CdPb₂SeTe₂ (space group P3m1, trigonal), (112̄0) facet, t_film = 10.9 Å | hybrid DFT (HSE06) | calculated energy gap: 1.55 eV
Cd₂PbSn₂Te₅ (space group Cm, monoclinic) | DFT (r2SCAN) | calculated energy gap: 0.00 eV
IrNi₅Zn₆ (space group Cmmm, orthorhombic), (010) facet, t_film = 6.1 Å | DFT (PBEsol) | calculated energy gap: 0.00 eV
CaY4Pt5 (space group P4/mmm), (101) surface, 13.5 Å film | hybrid DFT (HSE06) | calculated energy gap: 0.00 eV
Ti2NbAl5 (space group I4/mmm), (100) surface, 9.8 Å film | HISS | calculated energy gap: 0.00 eV
Ba₂Rh (space group P3̄m1, trigonal), (112̄0) facet, t_film = 8.8 Å | BEEF-vdW | calculated energy gap: 0.00 eV
half-Heusler RhSbTh | HSEsol | calculated energy gap: 1.19 eV
ordered Mg₀.₂₅Zn₀.₇₅O (space group Cmcm, orthorhombic) | HSE12s | calculated energy gap: 3.62 eV [expt.: Mg0.25Zn0.75O (alloy, wurtzite, P63mc): band gap 3.8 eV (film, 300 K, optical absorption)]
CFe₂ScSi (space group Cmcm, orthorhombic) | DFT (PBEsol) | calculated energy gap: 0.00 eV
MgZrPdCu (space group F-43m), (110) surface, 9.1 Å film | hybrid DFT (HSE06) | calculated energy gap: 0.00 eV
SSe₄TeW₃ (space group Cm, monoclinic) | rev-vdW-DF2 | calculated energy gap: 0.90 eV
ZrGe (space group Cmcm), (010) surface, 15.1 Å film | DFT (r2SCAN) | calculated energy gap: 0.00 eV [expt.: bulk ZrGe (Pnma): band gap 0 eV (metallic, no gap)]
CaMg₃ (space group P6₃/mmc, hexagonal), (101̄1) facet, t_film = 15.7 Å | hybrid DFT (HSE06) | calculated energy gap: 0.00 eV
AgF₂ (space group I4/mcm, tetragonal) | HISS+SOC | calculated energy gap: 1.28 eV [expt.: AgF2 (alpha-AgF2, Pbca): band gap 2.2 eV (ceramic, spectroscopic ellipsometry)]
NiRu₄Zr₅ (space group P4/mmm, tetragonal), (110) facet, t_film = 4.5 Å | DFT-LDA | calculated energy gap: 0.00 eV
GdKO₃Pd (space group C2/m, monoclinic), (100) facet, t_film = 6.3 Å | HSEsol | calculated energy gap: 2.30 eV
AlGaMg₂Se₃Te₂ (space group C2/m, monoclinic) | HSE06+D3(BJ) | calculated energy gap: 0.00 eV
S₄SeSn₄Te₃ (space group Pm, monoclinic) | HSE06+D3(BJ) | calculated energy gap: 0.00 eV
Ba₂NiRh (space group R3m, rhombohedral), (112̄0) facet, t_film = 4.2 Å | DFT (r2SCAN) | calculated energy gap: 0.00 eV
Pd₂S₂Y₇ (space group Imm2, orthorhombic), (010) facet, t_film = 14.9 Å | DFT (PBEsol) | calculated energy gap: 0.00 eV
Ca6Zn5Ga (space group Cmmm) | hybrid DFT (HSE06) | calculated energy gap: 0.00 eV
Al₈CuRu₃ (space group Immm, orthorhombic), (010) facet, t_film = 12.5 Å | DFT (r2SCAN) | calculated energy gap: 0.00 eV
GeSe₂ (space group P4₁2₁2, tetragonal) | PBE0-1/3 | calculated energy gap: 3.34 eV [expt.: GeSe2 (P21/c): band gap 2.74 eV (at an unstated temperature)]
Ba2TbNbO6 (space group I4/m) | hybrid DFT (HSE06) | calculated energy gap: 3.35 eV